C7H11Cl3O (P-1): calculated and measured properties

Volume: calculated: r²SCAN+rVV10 10.59 Å³/atom | measured: 11.51 Å³/atom (180 K, diffraction)